First-principles data

When ScInN₂ (space group Cmmm, orthorhombic) is calculated with r²SCAN, the ρ is 6.438 g/cc, the mean nearest-neighbour (NN) spacing is 2.257 Å, the length of lattice vector a is 4.611 Å, the b is 13.72 Å and the unit-cell parameter c is 4.594 Å.

We ran GGA-PBEsol on Ba₂TiNbTe₆ (space group P3̄m1, trigonal) and found that its ρ is 6.370 g/cc, its mean nearest-neighbour (NN) spacing is 2.958 Å, its length of lattice vector a is 7.585 Å, its unit-cell parameter c is 6.179 Å and its avg. NN distance at the Te site (2 neighbors) is 2.779 Å.

When NbTa₂MoC₄ (space group Cmm2, orthorhombic) is calculated with GGA-PBE, the ρ is 11.00 g/cc, the mean nearest-neighbour (NN) spacing is 2.235 Å, the length of lattice vector a is 5.740 Å, the b is 6.043 Å, the unit-cell parameter c is 5.213 Å and the avg. NN distance at the Ta site (6 neighbors) is 2.264 Å.

When AuInH₄ (space group Cmmm, orthorhombic) is calculated with PBE+D3(BJ), the ρ is 7.457 g/cc, the mean nearest-neighbour (NN) spacing is 1.712 Å, the length of lattice vector a is 5.566 Å, the b is 6.558 Å, the unit-cell parameter c is 3.853 Å and the avg. NN distance at the In site (2 neighbors) is 1.765 Å.

We ran PBE+D3(BJ) on ReSeTe (space group P6̄m2, hexagonal) and found that its ρ is 10.07 g/cc, its mean nearest-neighbour (NN) spacing is 2.614 Å, its length of lattice vector a is 3.396 Å, its unit-cell parameter c is 12.97 Å and its avg. NN distance at the Re site (6 neighbors) is 2.614 Å.

When zinc-blende HgSe (space group F-43m) is calculated with r²SCAN, the ρ is 7.852 g/cc, the mean nearest-neighbour (NN) spacing is 2.678 Å, the length of lattice vector a is 6.184 Å and the avg. NN distance at the Se site (4 neighbors) is 2.678 Å. Experiment gives it a density of 8.266 g/cm³ (tiemannite) and a = 6.084 Å (zincblende, 298 K).

When titanium orthosilicate (TiSiO₄) (space group Cmmm, orthorhombic) is calculated with GGA-PBEsol, the ρ is 4.220 g/cc, the mean nearest-neighbour (NN) spacing is 1.831 Å, the length of lattice vector a is 6.252 Å, the b is 6.307 Å, the unit-cell parameter c is 2.793 Å and the avg. NN distance at the Ti site (6 neighbors) is 1.942 Å.

When chalcopyrite magnesium germanium phosphide is calculated with GGA-PBE, the ρ is 2.926 g/cc, the mean nearest-neighbour (NN) spacing is 2.404 Å, the length of lattice vector a is 5.796 Å, the unit-cell parameter c is 10.73 Å and the avg. NN distance at the Ge site (4 neighbors) is 2.355 Å. In experiments on MgGeP2 (sphalerite, F-43m), the density is 2.92 g/cm³ (298 K, X-ray).

We ran r²SCAN on thorium disilicide (ThSi₂) (space group I4/mmm, tetragonal) and found that its ρ is 7.773 g/cc, its mean nearest-neighbour (NN) spacing is 2.743 Å, its length of lattice vector a is 3.453 Å, its unit-cell parameter c is 10.33 Å and its smallest separation between any thorium atom and another atom is 3.029 Å. Experiment gives ThSi2 (phase not stated) a density of 7790 kg/m³.

We ran GGA-PBEsol on antarcticite (CaH₁₂O₆Cl₂) and found that its ρ is 1.795 g/cc, its mean nearest-neighbour (NN) spacing is 1.174 Å, its length of lattice vector a is 7.751 Å, its unit-cell parameter c is 3.895 Å and its avg. NN distance at the Cl site (6 neighbors) is 2.172 Å. As measured, CaH12O6Cl2 (P321) has a density of 1.71 g/cm³ (given as specific gravity) and a = 7.86 Å.

We ran GGA-PBE on germanium monosulfide (GeS) (space group R3m, rhombohedral) and found that its ρ is 4.140 g/cc, its mean nearest-neighbour (NN) spacing is 2.554 Å, its length of lattice vector a is 3.809 Å and its avg. NN distance at the S site (3 neighbors) is 2.554 Å. When GeS (amorphous) is measured, the density is 3.31 g/cm³ (freshly precipitated powder).

When Os₄Li₃Si₃ (space group C2/m, monoclinic) is calculated with GGA-PBEsol, the ρ is 11.88 g/cc, the mean nearest-neighbour (NN) spacing is 2.405 Å, the length of lattice vector a is 14.15 Å, the b is 3.075 Å, the unit-cell parameter c is 5.657 Å and the β angle of the conventional unit cell is 100.3 °.

We ran GGA-PBEsol on Mn₂PdSSe₂ (space group P3m1, trigonal) and found that its ρ is 6.585 g/cc, its mean nearest-neighbour (NN) spacing is 2.503 Å, its length of lattice vector a is 3.669 Å, its unit-cell parameter c is 8.790 Å and its avg. NN distance at the Pd site (3 neighbors) is 2.477 Å.

We ran GGA-PBEsol on cubic perovskite BiAlO3 (space group Pm-3m) and found that its ρ is 8.913 g/cc, its mean nearest-neighbour (NN) spacing is 2.032 Å, its length of lattice vector a is 3.754 Å and its avg. NN distance at the Al site (6 neighbors) is 1.877 Å. In the lab, BiAlO3 (perovskite, R3c) shows a density of 8.201 g/cm³ (from unit-cell volume).

We ran GGA-PBEsol on CoMn (space group P6̄m2, hexagonal) and found that its ρ is 9.429 g/cc, its mean nearest-neighbour (NN) spacing is 2.405 Å, its length of lattice vector a is 2.437 Å, its unit-cell parameter c is 3.900 Å and its avg. NN distance at the Mn site (12 neighbors) is 2.421 Å.

We ran GGA-PBE on InPb (space group Pm3̄m, cubic) and found that its ρ is 9.043 g/cc, its mean nearest-neighbour (NN) spacing is 3.374 Å, its length of lattice vector a is 3.896 Å and its avg. NN distance at the In site (8 neighbors) is 3.374 Å.

When Ag₉InSb₂ (space group P6̄m2, hexagonal) is calculated with GGA-PBE, the ρ is 9.114 g/cc, the mean nearest-neighbour (NN) spacing is 2.943 Å, the length of lattice vector a is 3.125 Å, the unit-cell parameter c is 28.63 Å and the avg. NN distance at the Sb site (12 neighbors) is 3.126 Å.

We ran GGA-PBEsol on CsGeClI2 (space group Pmmm) and found that its ρ is 4.545 g/cc, its mean nearest-neighbour (NN) spacing is 3.014 Å, its length of lattice vector a is 4.367 Å, its b is 5.156 Å, its unit-cell parameter c is 8.029 Å and its avg. NN distance at the Ge site (2 neighbors) is 2.578 Å.

We ran GGA-PBEsol on Ga₃As₂Sb (space group P3m1, trigonal) (remark: doubtful) and found that its ρ is 5.354 g/cc.

When CdSn₂O₃ (space group P4/nmm, tetragonal) is calculated with rev-vdW-DF2, the ρ is 5.764 g/cc, the mean nearest-neighbour (NN) spacing is 2.246 Å, the length of lattice vector a is 4.009 Å, the unit-cell parameter c is 14.26 Å and the avg. NN distance at the Cd site (4 neighbors) is 2.185 Å.

When Ba3SeTe2 (space group P3m1) (P3m1 order with 31% unlike pairs) is calculated with GGA-PBEsol, the ρ is 5.208 g/cc, the mean nearest-neighbour (NN) spacing is 3.388 Å, the length of lattice vector a is 4.727 Å and the unit-cell parameter c is 24.59 Å.

When cubic perovskite BaRuO3 (space group Pm-3m) is calculated with GGA-PBE, the ρ is 7.142 g/cc, the mean nearest-neighbour (NN) spacing is 2.194 Å, the length of lattice vector a is 4.053 Å and the avg. NN distance at the Ba site (12 neighbors) is 2.866 Å. As measured, it has a = 4.006 Å (powder X-ray diffraction).

We ran GGA-PBE on cesium lead trichloride (CsPbCl₃) (space group I4/mcm, tetragonal) and found that its ρ is 4.041 g/cc, its mean nearest-neighbour (NN) spacing is 3.035 Å, its length of lattice vector a is 7.959 Å, its unit-cell parameter c is 11.59 Å and its smallest separation between any lead atom and another atom is 2.891 Å. Measurements on CsPbCl3 (cubic perovskite, Pm-3m) find a density of 4.168 g/cm³ (323 K, X-ray).

We ran GGA-PBE on Ti₄SiPd (space group P6̄m2, hexagonal) and found that its ρ is 5.673 g/cc, its mean nearest-neighbour (NN) spacing is 2.554 Å, its length of lattice vector a is 4.479 Å, its unit-cell parameter c is 5.493 Å and its average distance from the Ti site to its first coordination shell is 2.859 Å.

When lanthanum niobate (LaNbO₄) (space group P4̄m2, tetragonal) is calculated with GGA-PBE, the ρ is 6.360 g/cc, the mean nearest-neighbour (NN) spacing is 2.162 Å, the length of lattice vector a is 3.646 Å, the unit-cell parameter c is 5.808 Å and the avg. NN distance at the La site (4 neighbors) is 2.292 Å. In the lab, LaNbO4 (monoclinic, C2/c) shows a density of 5.906 g/cm³ (powder, X-ray density, XRD unit cell).

We ran GGA-PBE on AlGaN₂ (space group P3m1, trigonal) and found that its ρ is 4.623 g/cc, its mean nearest-neighbour (NN) spacing is 1.922 Å, its length of lattice vector a is 3.172 Å, its unit-cell parameter c is 5.142 Å and its avg. NN distance at the Al site (4 neighbors) is 1.917 Å.

When AuNi₃In₂ (space group P6̄m2, hexagonal) is calculated with GGA-PBEsol, the ρ is 10.25 g/cc, the mean nearest-neighbour (NN) spacing is 2.568 Å, the length of lattice vector a is 5.117 Å, the unit-cell parameter c is 4.307 Å and the avg. NN distance at the Au site (9 neighbors) is 2.722 Å.

We ran GGA-PBEsol on CsLaCl4 (space group R-3m) and found that its ρ is 3.518 g/cc, its mean nearest-neighbour (NN) spacing is 2.922 Å, its length of lattice vector a is 5.025 Å, its unit-cell parameter c is 26.79 Å and its avg. NN distance at the La site (8 neighbors) is 2.917 Å.

We ran GGA-PBE on RuRhAl₂ (space group Fm3̄m, cubic) and found that its ρ is 7.949 g/cc, its mean nearest-neighbour (NN) spacing is 2.596 Å, its length of lattice vector a is 5.996 Å and its avg. NN distance at the Rh site (8 neighbors) is 2.596 Å.

When Li₂La₂PbSi₂ (space group Cmc2₁, orthorhombic) is calculated with GGA-PBEsol, the ρ is 5.862 g/cc, the mean nearest-neighbour (NN) spacing is 2.769 Å, the length of lattice vector a is 4.530 Å, the b is 19.30 Å, the unit-cell parameter c is 7.192 Å and the avg. NN distance at the Pb site (3 neighbors) is 2.683 Å.

When Zn₄SeTe₃ (space group I4̄2m, tetragonal) is calculated with r²SCAN, the ρ is 5.562 g/cc, the mean nearest-neighbour (NN) spacing is 2.541 Å, the length of lattice vector a is 6.002 Å, the unit-cell parameter c is 11.99 Å and the avg. NN distance at the Zn site (4 neighbors) is 2.600 Å.

When TaWCo₆ (space group Fm3̄m, cubic) is calculated with r²SCAN, the ρ is 13.00 g/cc, the mean nearest-neighbour (NN) spacing is 2.531 Å, the length of lattice vector a is 7.160 Å and the avg. NN distance at the W site (12 neighbors) is 2.531 Å.